Computed values

According to vdW-DF-cx, θ-CuGa₂ in P4/mmm, tetragonal ((001) biaxial strain, ε = -1.5%) has a lowest optical phonon at the zone centre (negative if imaginary) of 68.41 cm⁻¹.
At the LDA level, MgY₂GeS₆ in P-6m2, hexagonal shows a formation energy of -1.5 eV per atom.
At the HSE06@PBE level, BiSbS3 in C2 (+2% biaxial strain in the (001) plane) shows a calculated band gap of 1.5 eV.
At the PBE level, TaInSe2 in P-6m2 (on the lattice of TaInS2) shows a resistivity times mean free path, ρλ (in the basal plane) of 26.77 10⁻¹⁶ Ω m² and a resistivity times mean free path, ρλ (along c) of 37.36 10⁻¹⁶ Ω m².
According to PBE, Sr₂TiCrO₆ in P4/mmm, tetragonal (ε_biax = -2.25% in the (001) plane, all other strains zero) has a density of states within about 0.2 eV of the Fermi level of 0.286 states/eV per atom, a spin polarisation near the Fermi level of 97.31 %, a largest spin moment on one atom of 1.820 μB, an energy relative to the unstrained cell of 17.03 meV/atom and a mean in-plane stress, positive in tension of -10.61 GPa.
According to PBEsol, MnAl₂B₆ in R-3m, rhombohedral has a density of states within about 0.2 eV of the Fermi level of 0.344 states/eV per atom, a spin polarisation near the Fermi level of 81.64 % and a largest spin moment on one atom of 0.877 μB.
According to HSE06@PBE, a 2D form of gallium selenide (uniaxial strain of +1.5% parallel to the shortest primitive vector, no Poisson relaxation) has an ionization potential of 6.2 eV.
At the PBE level, YSbTe₄ in P-6m2, hexagonal (at 1.5 GPa) shows a density of states within about 0.2 eV of the Fermi level of 0.571 states/eV per atom.
According to PBEsol, Mn₂SbCl in P3m1, trigonal (remark: doubtful: the cell's symmetry or starting geometry may have kept it from a lower structure) has a density of states within about 0.2 eV of the Fermi level of 0.515 states/eV per atom, a mean Fermi velocity of 2.686 10⁵ m/s, a spin polarisation near the Fermi level of -52.17 % and a largest spin moment on one atom of 4.193 μB.
According to PBEsol, MnFeAl₂ in P4/mmm, tetragonal has a net magnetic moment of 0.6 μB per atom. Measurements on MnFeAl2 (alloy, Pm-3m) find a saturation moment per atom of 0.44 μB (2 K, SQUID).
At the PBE level, alpha-iron phosphate (remark: not the ground state) shows a largest spin moment on one atom of 3.633 μB. Experiment gives FePO4 (Pnma) an ordered moment of 4.15 μB (for Fe, at 2 K, by neutron diffraction, on a powder).
According to LDA, Föppl-structure lithium peroxide (ε_biax = +1.5% in the (0001) plane, all other strains zero) (remark: doubtful) has a hole mass (harmonic mean over directions) of 2.524 m_e.